DFT results

compound & space group & system & method & remark & result & experiment \\
\hline
La₃Ti₂N₆ & #139 & - & r2SCAN & - & calculated bandgap energy 0.0 eV & - \\
Sr₂GeTe₂S₂ & #11 & - & r²SCAN+rVV10 & - & density 4.69 g/cm³; ΔE vs. competing phases 17 meV/atom; E_coh 4.16 eV per atom & - \\
MnPd₂As & #225 & - & r2SCAN & - & volume per atom 15 A^3/atom & - \\
K₂AgP & #63 & (100) slab & r2SCAN & - & ionization potential (IP) 1.9 eV & - \\
YZrGa₃ & #71 & - & r2SCAN & the magnetic order is undecided & magnetization M 0.0 μ_B/atom & - \\
alpha-bismuth oxide & - & - & r²SCAN+rVV10, at 300 K with vibrations & - & mean atomic volume at room temperature (r²SCAN, lattice vibrations included) 16.41 A^3/atom & volume = 16.51 Å³/atom (diffraction) \\
Ag2HgSnTeS3 & Cm & - & r²SCAN+rVV10 & - & γ_min for Γ-point modes with ω > 50 cm⁻¹ -0.08; −∂ln ω/∂ln V of the highest-frequency phonon at Γ 1.36; pressure derivative of the highest Raman-active phonon frequency 10.13 cm⁻¹ per GPa; pressure derivative of the highest zone-centre vibrational frequency 10.13 cm⁻¹ per GPa; highest Γ-point phonon frequency without LO–TO splitting 339 cm^-1; hydrostatic bulk modulus 45 GPa & - \\
Ba₄CeMn₃O₁₂ & #166 & - & r²SCAN+U & - & shear modulus G 44 GPa; modulus of elasticity 117 GPa & - \\
Tm2S3 & Pnma & - & the Bethe-Salpeter equation for an X-ray absorption spectrum (on r²SCAN's bands) & at one of S's 3 sites & BSE absorption cross-section at the first S K-edge peak 0.20 Mb & - \\
Ba₃Al₂As₄ & #62 & - & HSEsol & - & calculated Eg^dir 1.66 eV; calculated Eg (with SOC) 1.59 eV; density 4.96 g/cm³; ΔE vs. competing phases -15 meV/atom & Ba3Al2As4 (orthorhombic): density = 4.909 g/cm³ (200 K, from X-ray cell) \\
delafossite copper scandium oxide & #166 & - & a photodiode's simulation (drift-diffusion, with HSE06's gap and AMSET on r²SCAN's bands) & - & efficiency-bandwidth product 0.00 GHz; photodiode quantum efficiency (QE) at 355 nm 0.00 % & - \\
K2Mo2O7 & P-1 & - & HSE06 & - & calculated bandgap energy 4.8 eV & - \\
Y2TeS & R3m & (02-21) surface & r²SCAN+rVV10 & - & surface energy 1.1 J/m^2 & - \\
Zn2SiS4 & I-42m & - & ensemble Monte Carlo (on r²SCAN's valleys corrected by HSE06) & - & percentage fall in electron velocity from its maximum on doubling the field 30 %; electron vd,max 1.42 10⁷ cm/s; applied field needed to bring electrons to 90% of their highest drift velocity 81 kV/cm; μe along the field (Monte Carlo) 230 cm² V⁻¹ s⁻¹; threshold field Eth for peak electron velocity 110 kV/cm; mean electron energy ⟨E⟩ (F = 100 kV/cm) 0.152 eV & - \\
La4TaN5 & I4/m & - & r2SCAN & - & formation enthalpy -1.4 eV per atom & - \\
K₈Bi₂Te & #71 & - & Boltzmann equation in r²SCAN & - & average frequency-normalised phonon broadening at room temperature at the r2SCAN level 21.6 % & - \\
NiGeO₃ & #148 & - & Boltzmann equation in the hybrid HSE06 & without scattering by spins & highest-to-lowest directional ratio of lattice thermal conductivity κl at room temperature obtained by solving the BTE with HSE06 1.13; smallest eigenvalue of the HSE06 κl tensor at room temperature 15.6 W m⁻¹ K⁻¹; average lattice thermal conductivity at room temperature from the Boltzmann transport equation (HSE06) 16.94 W m⁻¹ K⁻¹ & - \\
Ho₃O₄I & #63 & - & HSE06 & 4f levels left out & calculated Eg^dir 5.59 eV & - \\
Al4SbAs3 & P-43m & - & Boltzmann equation in r²SCAN+rVV10 & - & fractional contribution of intermode tunnelling to κph at room temperature from the phonon Boltzmann equation in r2SCAN 0.40 %; r2SCAN Boltzmann-transport lattice thermal conductivity anisotropy (highest/lowest direction) at room temperature 1.00; smallest eigenvalue of the κL tensor at room temperature (r2SCAN-BTE) 52.79 W m⁻¹ K⁻¹; mean phonon Γ/ω at room temperature (r2SCAN BTE) 0.25 %; average lattice thermal conductivity at room temperature (r2SCAN+rVV10) 52.8 W m⁻¹ K⁻¹ & - \\
brownmillerite Sr2In2O5 & Ima2 & - & strained cells' stresses (r²SCAN) & - & longitudinal elastic constant supplied to AMSET 172 GPa & - \\
FeAs₂O₆ & #162 & - & HSE06 & - & calculated Eg^dir 2.40 eV & - \\
AsPO₅ & #19 & (010) slab & r2SCAN & - & ionization potential (IP) 9.5 eV & - \\
CaMnO3 & Pnma & (120) surface & r²SCAN+U & - & surface energy 1.5 J/m^2 & - \\
Rh₃Sn₄ & #12 & - & r2SCAN & - & calculated bandgap energy 0.0 eV & - \\